DFT results

formula, symmetry, method, calculated E_gap [eV], experiment
NiTa2S5, No. 63, r2SCAN+rVV10, 0.00, "band gap 0.3 eV (single crystal, 15 K, electronic Raman scattering)"
Sr2BiFeO6, No. 14, r2SCANh, 1.68, -